* C4H12Si [Pnma], under 2 GPa pressure: r²SCAN+D3(BJ) theoretical minimum vertical band gap 6.751 eV
* Na2BrI [P4/mmm]: DFT-HSE06 theoretical minimum vertical band gap 4.861 eV
* LuZnPO [R-3m], uniaxial strain ε = +2.4% along [0001]: DFT-HSE06 theoretical minimum vertical band gap 1.639 eV, E_strained − E_unstrained 4.904 meV/atom, uniaxial tensile stress (negative in compression) 4.005 GPa
* GaAlSe2 [I4/mcm], +1.5% equibiaxial strain in (001): SCAN+rVV10 theoretical minimum vertical band gap 0.371 eV
* BiN2F5 [Immm]: rev-vdW-DF2 theoretical minimum vertical band gap 2.167 eV
* C12H10N2Te2 [P1], under 1.5 GPa pressure: MN15-L theoretical minimum vertical band gap 1.859 eV
* C4H11NO2Te [Pmn21]: PBE0-1/3+SOC theoretical minimum vertical band gap 5.522 eV
* CdGa4As4Se [R3m]: DFT-r2SCAN theoretical minimum vertical band gap 0.729 eV
* PtSe5SF2 [P1]: HSE03 theoretical minimum vertical band gap 1.748 eV
* GaAl4NAs4 [Imm2]: DFT-HSE06 theoretical minimum vertical band gap 0.663 eV
* Li2HPSe4 [P1]: MS-PBEl theoretical minimum vertical band gap 2.335 eV
* ZnTe [F-43m]: DFT-PBEsol theoretical minimum vertical band gap 1.236 eV; vs experiment: band gap 2.26 eV
* Pb3Cd2S2Te3 [Cm]: DFT-PBEsol theoretical minimum vertical band gap 0.904 eV
* C5H5BO4 [P21/c]: DD-RSH-CAM theoretical minimum vertical band gap 5.340 eV
* C12H4P2Se2 [P-1]: HSEsol theoretical minimum vertical band gap 1.502 eV
* RuAg2O2F4 [C2/m]: DFT-r2SCAN theoretical minimum vertical band gap 1.030 eV
* CdClI [C2/m]: HSE06+D3(BJ) theoretical minimum vertical band gap 3.678 eV, directionally averaged hole effective mass (harmonic mean) 0.837 m_0
* Tl2PbF2I4 [I4/mmm]: r²SCANh theoretical minimum vertical band gap 1.169 eV
* C4H6N6O3 [C2/c], at 3 GPa: DD-RSH-CAM theoretical minimum vertical band gap 5.185 eV
* C8H6Te2 [P21/c]: GW (G₀W₀@PBEsol) theoretical minimum vertical band gap 3.413 eV
* C10H8N2S [P-1], at 4.5 GPa: HISS theoretical minimum vertical band gap 4.359 eV, directionally averaged hole effective mass (harmonic mean) 2.099 m_0
* Ga2Se2Te [I41md], +1.5% equibiaxial strain in (001): DFT (LDA) theoretical minimum vertical band gap 1.715 eV
* Ca6MoWO12 [R-3], +3% [11-20] uniaxial strain, lateral dimensions fixed: r²SCAN0 theoretical minimum vertical band gap 5.086 eV
* ScGaNb2O8 [P-1], +4.5% equibiaxial strain in (010): r²SCAN0 theoretical minimum vertical band gap 5.437 eV